According to PBEsol, a (10-10)-oriented hexagonal MgAl<sub>2</sub>B<sub>6</sub> surface (#191) (film thickness 4.5 Å) has an E<sub>vac</sub> − E<sub>F</sub> of 5.0 eV. According to BEEF-vdW, cubic Ta<sub>3</sub>Ni (#223) has an electronic density of states near the Fermi level (within about 0.4 eV) of 1.050 states/eV per atom. At the r2SCAN+SOC level, tetragonal ordered Mg<sub>0.5</sub>Cd<sub>0.5</sub>S (#115) shows a calculated largest E<sub>g</sub> near the Fermi energy of 2.463 eV and a calculated energy gap between occupied and unoccupied states of 2.463 eV. At the r2SCAN level, the neutral Pt vacancy (next to 2 Ni and 10 Pt) in monoclinic Pt<sub>7</sub>Ni<sub>5</sub> (#10) (24 atoms/cell) shows an average outward movement of the atoms coordinating the defect site of -0.049 Å and a displacement d<sub>max</sub> of the most displaced host atom of 0.063 Å. According to BEEF-vdW, Ti3Co2Cu (P-3m1) (remark: doubtful: it includes the strain energy of another functional's geometry) has a formation enthalpy of -0.2 eV/atom. According to PBEsol, LaAlS3 (R-3c) (remark: doubtful: the cell is unstable against strain in DFT) has a G<sub>H</sub> of 17.07 GPa, a modulus of elasticity (Hill average) of 48.11 GPa, an elastic constant C<sub>11</sub> of 137.7 GPa, an elastic constant C<sub>12</sub> of 83.82 GPa, an elastic constant C<sub>13</sub> of 58.07 GPa and an elastic constant C<sub>33</sub> of 125.1 GPa. At the r2SCAN level, a (010)-oriented monoclinic Cu<sub>2</sub>SiSe<sub>3</sub> surface (#9) (film thickness 17.4 Å) shows a mean nearest-neighbour distance of 2.308 Å, a z<sub>max</sub> − z<sub>min</sub> of the slab's atomic positions of 16.25 Å and a shortest interatomic contact of 2.247 Å. According to r2SCAN, a (110)-oriented tetragonal ordered Hf<sub>0.5</sub>Zr<sub>0.5</sub>Ga surface (#109) (film thickness 6.8 Å) has an E<sub>vac</sub> − E<sub>F</sub> of 4.5 eV. According to PBEsol, neutral antisite Ti on the Cr sublattice in rhombohedral Ti<sub>3</sub>CrN<sub>4</sub> (#166) (32 atoms/cell) has an electronic density of states near the Fermi level (within about 0.4 eV) of 0.426 states/eV per atom, a spin polarization near the Fermi level of -0.46 %, a net spin magnetization integrated over the cell of 4.974 μ_B and a maximum local spin moment of 1.759 μ_B. According to N12, monoclinic Fr<sub>3</sub>Cu<sub>2</sub>AgSb<sub>2</sub> (#12) (remark: doubtful) has an electron band mass of 0.20 m_e. At the PBEsol+U level, the neutral O vacancy (2-fold site) in tetragonal potassium uranate (#139) (35 atoms/cell) (remark: doubtful) shows a calculated largest E<sub>g</sub> near the Fermi energy of 1.636 eV. According to PBEsol+DMFT, orthorhombic GdFeC<sub>2</sub> (#38) has a max. long-lived d moment (PM state) of 0.546 μ_B, a largest instantaneous d-shell magnetic moment of 1.819 μ_B and a quasiparticle mass enhancement of 1.525. According to PBEsol, a (100)-oriented tetragonal Pu<sub>2</sub>Ni<sub>2</sub>Sn surface (#127) (film thickness 10.5 Å) (remark: not the ground state) has a mean nearest-neighbour distance of 2.594 Å, a z<sub>max</sub> − z<sub>min</sub> of the slab's atomic positions of 9.255 Å and a shortest interatomic contact of 2.382 Å. At the PBEsol level, Mn3Fe2Co2 (R3m) shows a calculated band gap E<sub>g</sub> of 0.0 eV. At the PBEsol level, Cd on the Cu site in tetragonal Ba<sub>3</sub>Sc<sub>2</sub>Cu<sub>2</sub>O<sub>5</sub>S<sub>2</sub> (#139) (1-in-4 replacement) (remark: doubtful: the moment doesn't fit the electron count, so bands are partly filled on this k-mesh) shows a calculated largest E<sub>g</sub> near the Fermi energy of 1.361 eV and a calculated energy gap between occupied and unoccupied states of 0.000 eV. Measurements on undoped Ba3Sc2Cu2O5S2 (I4/mmm) find a band gap of 3.24 eV (powder, diffuse reflectance). According to PET-OMAD-S (machine-learned potential), monoclinic Sn<sub>6</sub>Te<sub>3</sub>Se<sub>2</sub> (#12) has a G<sub>H</sub> of 11.32 GPa, a modulus of elasticity (Hill average) of 30.82 GPa, an ω<sub>max</sub>(Γ) of the simulation cell of 148.7 cm⁻¹, a Hill-averaged Poisson ratio of 0.361, a speed of sound (longitudinal, polycrystalline) of 2.805 km s⁻¹ and a v<sub>t</sub> (polycrystal) of 1.307 km s⁻¹. According to r2SCAN, a (100)-oriented tetragonal RuRh<sub>8</sub> surface (#139) (film thickness 8.0 Å) has a mean nearest-neighbour distance of 2.567 Å, a z<sub>max</sub> − z<sub>min</sub> of the slab's atomic positions of 6.484 Å and a shortest interatomic contact of 2.527 Å. At the r2SCAN level, A15 Ta<sub>3</sub>Sn shows an electronic density of states near the Fermi level (within about 0.4 eV) of 0.944 states/eV per atom. According to r2SCAN+D3(BJ)-ATM+SOC, hexagonal TiGa<sub>6</sub> (#194) has an electronic density of states near the Fermi level (within about 0.4 eV) of 0.341 states/eV per atom. At the PBEsol level, Fe substituting for Co (site 1 of 5) in Ru3Ir2Co5 (P3m1) (20% Fe) shows a cell length a of 2.640 Å and a mean distance between the dopant and its 12 nearest neighbours of 2.546 Å. According to r2SCAN+D3(BJ)-ATM, the (11-20) surface of Na2TaVSe4 (P-6m2) (5.2 Å film) (remark: doubtful: it includes the strain energy of another functional's geometry) has a surface energy per unit area of 0.8 J/m^2. According to HSE06, Li on the Cu site in CuAu-ordered copper indium sulfide (1-in-8 replacement) (remark: doubtful: it includes the strain energy of another functional's geometry) has a substitutional energy of -1.7 eV. At the PBEsol level, Cs3CrF6 (Fm-3m) (remark: doubtful) shows an electron band mass of 1.74 m_e. At the HSE06 level, N substituting for O (next to 2 Bi and 2 In) in In2BiO5 (C2/c) (1 in 20) (remark: doubtful: the average over energy may be far from the value at the Fermi level itself, and can even change the other way) shows an electronic density of states near the Fermi level (within about 0.4 eV) of 0.116 states/eV per atom.